Computed values

With PBEsol, we obtain for MnP-type PtGe (Pnma) a lowest optical phonon frequency at Γ (imaginary shown as negative) of 48.27 cm-1. Calculations on Ga3AlN2P2 (No. 8) (+1.5% uniaxial strain along [010]) with r²SCAN (remark: without LO-TO splitting) yield a maximum zone-center phonon frequency (no LO-TO splitting) of 573 cm-1. Calculations on Pt2Si (No. 225) with LAK yield a ΔEf of -0.74 eV atom⁻¹. As measured, Pt2Si (I4/mmm) has a formation enthalpy of -0.64 eV/atom (298.15 K, calorimetry). Calculations on AgF (P63/mmc) (+2.4% biaxial strain in the (0001) plane) with MS-B86bl (remark: doubtful: the gap is so narrow that the bands may be crossed or inverted) yield a computed E_gap of 0.02 eV. Measurements on unstrained AgF (phase not stated) find a band gap of 2.8 eV (single crystal, indirect). With HISS, we obtain for Ba2N2Br (No. 15) a computed E_gap of 0.00 eV. Calculations on MgMnSn (No. 129) with PBEsol+SOC yield a density of states N(E) averaged over approximately EF ± 0.2 eV of 0.686 states/eV per atom, a highest spin magnetic moment among all atomic sites of 3.396 μB and a maximum on-site orbital magnetic moment (absolute value) of 0.031 μB. Calculations on SnGeSi4 (Cm) with r²SCAN+rVV10 (remark: doubtful) yield a me* of 0.26 m_0. Calculations on Ti2Se3 (No. 167) (-0.5% biaxial strain in the (0001) plane) with r²SCAN yield a lattice constant a of 6.363 angstrom, a lattice constant c of 17.63 angstrom, a ρ of 5.362 g/cm^3, a mean NN distance of 2.550 angstrom, a distance from titanium to the closest atom in its first coordination shell of 2.550 angstrom and a distance from titanium to the furthest atom in its first coordination sphere of 2.819 angstrom. Calculations on Au3TlTiS4 (No. 215) with vdW-DF-cx yield a mean atomic volume of 24.2 A^3/atom. With PBEsol, we obtain for KNaCdSn (No. 216) a computed E_gap of 0.00 eV. Calculations on Ta2NbSb (No. 131) with PBEsol yield a mean atomic volume of 18.0 A^3/atom. With PBEsol, we obtain for ordered KSe0.5S0.5 (No. 186) (+4.5% biaxial strain in the (0001) plane, other dimensions held) (remark: doubtful) an ε(0) of 8.9. With PBEsol, we obtain for BaPdSn (No. 194) a lowest optical phonon frequency at Γ (imaginary shown as negative) of 47.64 cm-1, an ab-plane electron-phonon resistivity at 300 K of 55.06 uOhm cm, an e-ph resistivity at 300 K (I ∥ c) of 201.8 uOhm cm, an electron-phonon mass enhancement parameter λ of 0.880 and an electronic mean free path ℓ at 300 K of 2.368 nm. With optB88-vdW, we obtain for In (Cmcm) a mean atomic volume of 27.8 A^3/atom. When In (I4/mmm) is measured, the volume is 26.14 Å³/atom (diffraction). Calculations on K2HgSiSe4 (No. 121) with LDA (remark: doubtful) yield a me* of 0.44 m_0. Calculations on ordered Zr0.5Hf0.5N (No. 51) with PBEsol yield a computed E_gap of 0.00 eV. With HSE06, we obtain for YCo2P2 (No. 139) a net magnetization of 0.37 μB/atom. With optB88-vdW, we obtain for LiInZrSe3 (No. 11) a me* of 0.93 m_0. With LDA, we obtain for HfPtSi (No. 216) (+2% uniaxial strain along [001]) a mean atomic volume of 18.1 A^3/atom. Experiment gives unstrained HfPtSi (Pnma) a volume of 15.91 Å³/atom (diffraction). With GW (G0W0@r²SCAN), we obtain for Pb2MgI6 (No. 162) a computed lowest direct bandgap of 3.798 eV. With r²SCAN, we obtain for MoAlC (No. 129) (on the lattice of NbAlC) a mean NN distance of 2.032 angstrom and an average distance from the Mo site to its 5 nearest neighbors of 2.212 angstrom. Calculations on PdNb2S4Se2 (No. 12) (-0.5% uniaxial strain along [010]) with HSE06+D3(BJ) yield a computed E_gap of 0.00 eV. With PET-OMat-S+D3(BJ) (machine-learned potential), we obtain for MgSc2SnN4 (No. 121) an elastic stiffness constant C44 of 64.48 GPa, a ν_VRH of 0.336, a speed of sound (longitudinal, polycrystalline) of 6.807 km s⁻¹, a polycrystalline transverse sound velocity of 3.380 km s⁻¹ and a Debye temperature derived from elastic moduli of 466.1 K. With rVV10, we obtain for SnAs2O6F2 (No. 164) (remark: doubtful) a hole effective mass (harmonic mean over directions) of 1.925 m_0. Calculations on Y3RhAl3Sn2 (P-62m) with MS2 yield a ΔEf of -0.81 eV atom⁻¹. With PBEsol, we obtain for Zr3WSi2 (No. 42) a bulk modulus B of 164 GPa. With r²SCAN, we obtain for Cu3Au-type Mn3Pt (-1.2% uniaxial strain along [110]) a mean atomic volume of 15.3 A^3/atom. Measurements on unstrained Mn3Pt (Pm-3m) find a volume of 14.08 Å³/atom (diffraction). Calculations on CaAg2S4 (No. 88) with PBEsol yield a ΔEf of -0.54 eV atom⁻¹. Calculations on RbBaAs (No. 216) with RPA@r²SCAN yield a ΔEf of -0.86 eV atom⁻¹. With optB88-vdW, we obtain for K2BaPtO4 (No. 119) a mean atomic volume of 17.4 A^3/atom. With PET-MAD-S 1.6 (machine-learned potential), we obtain for Cu2ZnPbO4 (No. 12) (remark: without LO-TO splitting) a maximum zone-center phonon frequency (no LO-TO splitting) of 630 cm-1. Calculations on SrHfV2O8 (No. 12) (+1.5% uniaxial strain along [001]) with PET-OMat-S (machine-learned potential) yield a mean atomic volume of 16.2 A^3/atom.